Interstitial Zn in Hf3Al3C5 [P63/mmc] was studied in r²SCAN, where its binding energy of one added Zn atom equals -5.51 eV, its voltage for one added Zn atom equals -2.75 V, its volume that one added Zn atom takes up equals 13.5 Å³ and its change of the cell's net moment with one Zn atom added equals 0.00 μB.
orthorhombic NdMn₆Ge₆ [Amm2, No. 38] was studied in r²SCAN, where its volume equals 16.2 Å³/atom.
Within r²SCAN, CaVO2 [R-3m] is found to have a density of 4.46 g/cm³, an energy above competing phases of 36 meV/atom and a cohesive energy of 5.83 eV/atom.
Within r²SCAN, tetragonal MgIn₂GeN₄ [I-42m, No. 121] is found to have an elongation of the equilibrium shape of 1, a flatness of the equilibrium shape of 1, a share of the equilibrium shape on its main form of face of 64 %, a mean surface energy of the equilibrium shape of 1.73 J/m², a formation energy of a 5 nm particle of -0.182 eV per atom and a sphericity of the equilibrium shape of 0.91.
Within r²SCAN+rVV10, triclinic Ti₁₁O₁₈ [P1, No. 1] is found to have a density of 4.46 g/cm³, an energy above competing phases of 33 meV/atom, a cohesive energy of 6.89 eV/atom and a states at Fermi level of 0.30 per eV per atom.
Within r²SCAN+rVV10, rhombohedral CoPtO₂ [R-3m, No. 166] is found to have a net moment of 0.00 μB/atom.
ScRhTe [F-43m] (temperature: 300, doping: 20) was studied in a constant relaxation time in r²SCAN with spin-orbit coupling, where its Seebeck coefficient with 10²⁰ electrons per cm³ at 300 K from the bands alone equals -211 μV/K and its Seebeck coefficient with 10²⁰ holes per cm³ at 300 K from the bands alone equals 90 μV/K.
orthorhombic PbZrO₃ [Amm2, No. 38] was studied in r²SCAN+rVV10, where its volume equals 14.5 Å³/atom. Measurements on it find a volume of 14.36 Å³/atom (diffraction).